We ran r2SCAN meta-GGA on MnP-type FeP(100) surface (space group Pnma) (slab thickness = 5.1 Å) (remark: not the ground state) and found that its D(E) averaged from about 0.2 eV below to about 0.2 eV above EF is 0.757 states/eV per atom, its spin polarisation in the vicinity of the Fermi level is -61.36 % and its maximum site-projected spin moment is 1.784 μ_B.

When CuInSnO4 (space group Imma) is calculated with DFT (PBEsol), the unit-cell edge length a is 6.037 Å, the cell length b is 6.430 Å and the cell length c is 9.158 Å.

We ran RPBE on the (100) surface of AuCuAl2 (space group P21/m) (6.2 Å film) and found that its WF is 4.08 eV.

When Sb_Ge (site 1 of 2) in Ge3Sn3N8 (space group C2) (site fraction 1/6) is calculated with DFT (PBEsol), the unit-cell edge length a is 10.16 Å, the cell length b is 7.198 Å, the cell length c is 7.071 Å, the ⟨d⟩ from the doped site to its 4 NNs is 2.027 Å and the ΔV/V (per-atom volumes) is 3.619 %.

We ran DFT-LDA on CaGa2(10-10) surface (space group P63/mmc) (slab thickness = 3.9 Å) and found that its WF is 3.46 eV.

We ran rev-vdW-DF2 on chalcopyrite ZnSnP2(110) surface (slab thickness = 4.0 Å) and found that its electron affinity is 4.40 eV. Experimentally, ZnSnP2 (chalcopyrite, I-42d) has an electron affinity of 4.25 eV.

We ran r2SCAN meta-GGA on TiVCo2Si2(100) surface (space group Pmn21) (slab thickness = 3.6 Å) and found that its WF is 4.63 eV.

When a freestanding sheet of 3R-MoTe2 (3-layer stack) is calculated with rVV10 (remark: doubtful), the electron affinity is 4.13 eV. Experimentally, MoTe2 (P63/mmc) has an electron affinity of 4.14 eV (film, 5.6 nm, UPS valence edge combined with the Tauc gap).

We ran DFT (PBEsol) on 1H-CaAlSi(11-20) surface (slab thickness = 8.4 Å) and found that its average nearest-neighbor distance ⟨dNN⟩ is 2.669 Å, its film thickness t from the outermost nuclear positions is 6.723 Å and its shortest interatomic distance d_min is 2.406 Å.

We ran DFT (PBE) on the (10-10) surface of TaNb2C3 (space group P-3m1) (11.0 Å film) and found that its E_surf is 3.15 J/m2.

When Sc4InN5(110) surface (space group I4/mmm) (slab thickness = 4.6 Å) is calculated with revPBE, the valence band maximum below the vacuum level is 3.42 eV.

When a neutral Hf vacancy (15-fold site) in Hf5Si3 (space group P63/mcm) (32-atom cell) is calculated with DFT (PBE), the mean outward relaxation of the nearest neighbours around the defect is 0.004 Å and the greatest distance moved by any host atom is 0.087 Å.